First-principles data

When tetragonal CuNbHf (P4/nmm) is calculated with r²SCAN, the incompressibility is 145 GPa.
When monoclinic Ni₉Li₂Si₃O₁₆ (Cm) is calculated with r²SCAN, the incompressibility is 199 GPa.
We ran r2SCAN+U on orthorhombic Al₂GaFeMg₂O₈ (P222₁) and found that its incompressibility is 190 GPa.
We ran r²SCAN on CaLa(O2)2F (Cm) and found that its incompressibility is 82 GPa.
We ran r²SCAN on orthorhombic Os₂BaSi₂ (Pnma) and found that its incompressibility is 127 GPa.
When cubic Ir₂CdSe₄ (Fd-3m) is calculated with r²SCAN, the incompressibility is 100 GPa.
When trigonal PtPd₃Tl₂Te₆ (P-3m1) is calculated with r2SCAN+rVV10, the incompressibility is 37 GPa.
We ran r²SCAN on rhombohedral gallium(III) nitride (R3m) and found that its incompressibility is 197 GPa. In the lab, GaN (P63mc) shows a bulk modulus of 202.4 GPa (experimental value quoted from Tsuchiya et al.).
When hexagonal WHgS₂ (P-6m2) is calculated with r2SCAN+rVV10, the incompressibility is 52 GPa.
We ran r2SCAN+U on double perovskite lanthanum nickel manganese oxide (P2₁/c) and found that its incompressibility is 167 GPa.
We ran r2SCAN+rVV10 on CoSc3O6 (R-3) and found that its incompressibility is 200 GPa.
When MnFe2CrO6 (P1) is calculated with r2SCAN+U, the incompressibility is 209 GPa.
When orthorhombic W₂Si₃O₁₂ (Pbcn) is calculated with r²SCAN, the incompressibility is 107 GPa.
We ran r²SCAN on Ta3Re2Au5 (P4/mmm) and found that its incompressibility is 195 GPa.
When tetragonal Al₂ZnSiN₄ (I-42m) is calculated with r²SCAN, the incompressibility is 214 GPa.
We ran r2SCAN+U on monoclinic W₃Zn₃O₈ (Cm) and found that its incompressibility is 192 GPa.
We ran r2SCAN+rVV10 on rhombohedral MgSi₂H₂Br₂ (R-3m) and found that its incompressibility is 22 GPa.
When hexagonal BiBa (P-62m) is calculated with r2SCAN+rVV10, the incompressibility is 29 GPa.
We ran r2SCAN+U on triclinic NiMgP₂O₇ (P1) and found that its incompressibility is 122 GPa.
We ran r2SCAN+rVV10 on orthorhombic Bi₂Al₂NaRbSb₆ (Pmn2₁) and found that its incompressibility is 26 GPa.
When Ni2B (Fm-3m) is calculated with r²SCAN, the incompressibility is 248 GPa. In experiments on Ni2B (I4/mcm), the bulk modulus is 236.8 GPa (powder, high-pressure X-ray diffraction).
We ran r²SCAN on BiB3O6 (Pca21) and found that its incompressibility is 148 GPa. Experimentally, BiB3O6 (C2) has a bulk modulus of 38 GPa (high-pressure powder XRD).
We ran r2SCAN+rVV10 on PtSnS4 (P-3m1) and found that its incompressibility is 43 GPa.
We ran r²SCAN on trigonal Be₄NbSc₃Si₄ (P-3m1) and found that its incompressibility is 119 GPa.